SrCo$_2$BeSi [I4mm]
functional: DFT-r2SCAN
bulk modulus: 73 GPa

WReB [Fmmm]
functional: DFT-r2SCAN
bulk modulus: 374 GPa

BaSiF6 [R-3m]
functional: r2SCAN+rVV10
bulk modulus: 68 GPa

Sr3CaN2I2 [Cm]
functional: DFT-r2SCAN
bulk modulus: 47 GPa

CsAlF4 [P-62m]
functional: DFT-r2SCAN
bulk modulus: 39 GPa

NiGa$_3$ [Cmmm]
functional: DFT-r2SCAN
bulk modulus: 103 GPa

LiNbB$_3$H [Cmcm]
functional: DFT-r2SCAN
bulk modulus: 111 GPa

LiV2B6 [P6/mmm]
functional: DFT-r2SCAN
bulk modulus: 182 GPa

A15 niobium stannide [Pm$\bar{3}$n]
functional: DFT-PBE
bulk modulus: 164 GPa
lab value: bulk modulus = 160 GPa (300 K)

Cs$_2$Al$_2$Sb$_2$O$_7$ [P$\bar{3}$m1]
functional: DFT-r2SCAN
bulk modulus: 46 GPa

ErCrO$_4$ [I4$_1$/amd]
functional: DFT-PBE
bulk modulus: 132 GPa

CeLuPaO$_6$ [P$\bar{3}$m1]
functional: r2SCAN+U
bulk modulus: 179 GPa

LuCuSi [P6$_3$mc]
functional: DFT-r2SCAN
bulk modulus: 102 GPa

MnScSb$_2$O$_6$ [P$\bar{1}$]
functional: r2SCAN+rVV10
bulk modulus: 40 GPa

ScNiGa$_2$ [Cmcm]
functional: DFT-r2SCAN
bulk modulus: 119 GPa

Na$_2$Zn$_6$O$_7$ [C2/m]
functional: DFT-r2SCAN
bulk modulus: 85 GPa

NbSb [P6$_3$/mmc]
functional: DFT-r2SCAN
bulk modulus: 129 GPa

KNi$_2$AlO$_6$ [Cm]
functional: r2SCAN+rVV10
bulk modulus: 77 GPa

Ca$_3$SiN$_3$ [R$\bar{3}$]
functional: DFT-r2SCAN
bulk modulus: 91 GPa

Zn2Al2S5 [P3m1]
functional: r2SCAN+rVV10
bulk modulus: 69 GPa

Ni2N [P4/mmm]
functional: DFT-r2SCAN
bulk modulus: 248 GPa

ScAgSn [P6$_3$mc]
functional: DFT-r2SCAN
bulk modulus: 84 GPa

BeAl$_3$B$_5$ [P$\bar{6}$2m]
functional: DFT-PBE
bulk modulus: 164 GPa

La3CBr5 [C2/c]
functional: r2SCAN+rVV10
bulk modulus: 40 GPa